Simulation summary

KGe3As3 [Pnma] by r2SCAN+rVV10 => volume 25 Å³/atom
chalcopyrite copper gallium telluride by r2SCAN+rVV10 => volume 27 Å³/atom
AgMnAs2O7 [P21/c] by r2SCAN+U => volume 13 Å³/atom
ordered ZnTe0.2Se0.8 [I-4m2] by r2SCAN+rVV10 => volume 24 Å³/atom
CaGaN [P4/nmm] by r²SCAN => volume 16 Å³/atom [experiment: volume 16.05 Å³/atom (diffraction)]
KPN2 [I-42d] by r²SCAN => volume 12 Å³/atom
B20 RhSn by r²SCAN => volume 17 Å³/atom [experiment: volume 16.92 Å³/atom (diffraction)]
Ba2ZnAs2 [Ibam] by r²SCAN => volume 31 Å³/atom [experiment: volume 30.14 Å³/atom (200 K, diffraction)]
melilite Sr2CoSi2O7 by r2SCAN+U => volume 14 Å³/atom
Co2InGe [Fm-3m] by r²SCAN => volume 14 Å³/atom
K8Sb2Se [Immm] by r²SCAN => volume 39 Å³/atom
Cu6FeO8 [Fm-3m] by r2SCAN+U => volume 12 Å³/atom
Rh3In [Pm-3m] by r²SCAN => volume 15 Å³/atom
Zr6Os7Ga16 [Fm-3m] by MS2 => volume 16 Å³/atom
rock salt scandium antimonide by r²SCAN => volume 25 Å³/atom [experiment: volume 25.05 Å³/atom (diffraction)]
double perovskite Sr2ZnTeO6 [I4/m] by r²SCAN => volume 13 Å³/atom
NiAuSn [Pnma] by r2SCAN+rVV10 => volume 17 Å³/atom
Li2V6O13 [C2/m] by r²SCAN => volume 11 Å³/atom [experiment: volume 11.09 Å³/atom (293 K, diffraction)]
Li5NbO5 [C2/m] by r²SCAN => volume 10 Å³/atom
Cd5TeSe4 [I-4] by r²SCAN => volume 30 Å³/atom
CoTe2O5 [Pnma] by r2SCAN+U => volume 15 Å³/atom
BaV8O16 [P-1] by r2SCAN+U => volume 12 Å³/atom
LaLuSe2 [R-3m] by r²SCAN => volume 25 Å³/atom
Pt11In5 [P2/m] by r²SCAN => volume 17 Å³/atom